Calculated properties

revPBE run on Bi3FeMo2O12 (space group C2/c) finished: calculated minimum direct band gap = 1.47 eV
revPBE+D3 run on B2 ScRu (space group Pm-3m) finished: ΔEf = -0.6 eV atom⁻¹; vs experiment: formation enthalpy -0.4612 eV/atom (powder, direct synthesis calorimetry)
HSE06+D3 run on AgVO2(IO3)2 (space group Pccn) finished: lattice parameter along the a axis = 10.540 Å, b-axis lattice constant = 17.633 Å, lattice constant c = 14.018 Å
r2SCAN+D3 run on delta3-MoN finished: Mo spin moment = 0.00 Bohr magnetons
vdW-DF2 run on Co3Sn2S2 (space group R-3m) finished: average volume per atom = 18 Å^3/atom; vs experiment: volume 15.54 Å³/atom (diffraction)
r2SCAN run on Na2O2 (space group P-62m) finished: ΔEf = -1.2 eV atom⁻¹; vs experiment: formation enthalpy -510.9 kJ/mol (298 K)
an optimally tuned hybrid run on DyNiSb (space group F-43m), geometry: r2SCAN (remark: 4f levels left out) finished: calculated electronic band gap = 0.5 eV; vs experiment: band gap 0.13 eV (quoted experiment)
B3LYP run on Ba3NiTa2O9 (space group P-3m1) (remark: of the electrons alone, at long wavelengths) finished: n = 2.08, birefringence Δn = 0.0149
LAK run on FeB-type LaSi finished: lattice parameter along the a axis = 8.532 Å, b-axis lattice constant = 4.051 Å, lattice constant c = 6.148 Å; vs experiment: a = 8.392, b = 3.999, c = 6.062 Å (X-ray diffraction, on the paper's own axes)
PBEsol, at 300 K with vibrations, on the crystal relaxed again in that run on inverse spinel MgIn2S4 (space group Imma) finished: average volume per atom = 22 Å^3/atom; vs experiment: MgIn2S4 (Fd-3m): volume 21.80 Å³/atom (diffraction)
HSE06+D3 run on Ag2GeS3 (space group Cmc21) finished: average volume per atom = 22 Å^3/atom; vs experiment: volume 22.06 Å³/atom (diffraction)
revPBE+D3 run on cubic Laves phase NdPt2 finished: average volume per atom = 19 Å^3/atom; vs experiment: volume 18.98 Å³/atom (diffraction)
r2SCAN run on Pb2VO2(SeO3)2Cl (space group P21) finished: lattice parameter along the a axis = 8.404 Å, b-axis lattice constant = 5.297 Å, lattice constant c = 10.774 Å, crystallographic angle β = 112.11 degrees; vs experiment: a = 8.333, b = 5.317, c = 10.71 Å (single crystal, 293 K, single-crystal X-ray diffraction, on the paper's own axes)
AM05 run on C15 ScAl2 finished: lattice parameter along the a axis = 7.529 Å; vs experiment: a = 7.58 Å (powder XRD)
BEEF-vdW run on CrC6O6 (space group Pnma) finished: ΔEf = -0.8 eV atom⁻¹
PBE run on MnGeAs2 (space group I-42d) finished: calculated minimum direct band gap = 0.75 eV